Simulation summary

formula & space group & case & method & remark & result & measured \\
\hline
RbAgO & P4/nmm & - & MACE-MPA-0 (machine-learned potential) & - & average volume per atom 33.8 Å³ per atom & RbAgO (I-4m2): volume = 24.55 Å³/atom (diffraction) \\
MnNiP & P-62m & - & GGA-PBE & - & unit-cell edge length a 5.861 Å; unit cell dimension c 3.462 Å; calculated density 6.993 g cm⁻³; mean nearest-neighbour (NN) spacing 2.260 Å & - \\
α-ditantalum carbide & P-3m1 & under biaxial strain of +1.2% in the (0001) plane & GGA-PBEsol & without LO-TO splitting & highest Γ-point phonon frequency 650 cm-1 & - \\
CdZn5S5Se & P3m1 & - & PET-OMat-S (machine-learned potential) & - & lowest ω$_{opt}$(Γ) (< 0 if imaginary) 34.31 cm-1 & - \\
scandium orthoniobate & P-4m2 & - & LDA & - & ΔE$_{f}$ -3.41 eV per atom & - \\
CoNi$_{3}$Si$_{4}$ & R3 & - & GGA-PBEsol & - & unit-cell edge length a 6.291 Å; unit cell dimension c 7.646 Å; calculated density 6.602 g cm⁻³; mean nearest-neighbour (NN) spacing 2.330 Å & - \\
CdZn2S3 & Imm2 & - & GGA-PBE & - & longest center-to-vertex distance in the S coordination polyhedron 2.562 Å & - \\
B2 RuAl & Pm-3m & -1.2% uniaxial strain along [001] & LDA & - & density of states within about 0.2 eV of the Fermi energy 0.795 states/eV per atom; average band velocity magnitude at E$_{F}$ 5.542 10⁵ m/s & - \\